rhombohedral perovskite LaAlO₃, under an applied pressure of 6 GPa | DFT-PBEsol (remark: doubtful: the differences between the cells may be largely numerical noise or rounding) | second-order elastic constant C11: 270.9 GPa | second-order elastic constant C12: 268.4 GPa | second-order elastic constant C44: 90.12 GPa; vs experiment: LaAlO3 (R-3c) at ambient pressure: C11 337 GPa (Brillouin scattering and ultrasound), C12 151 GPa (Brillouin scattering and ultrasound), C44 121 GPa (Brillouin scattering and ultrasound)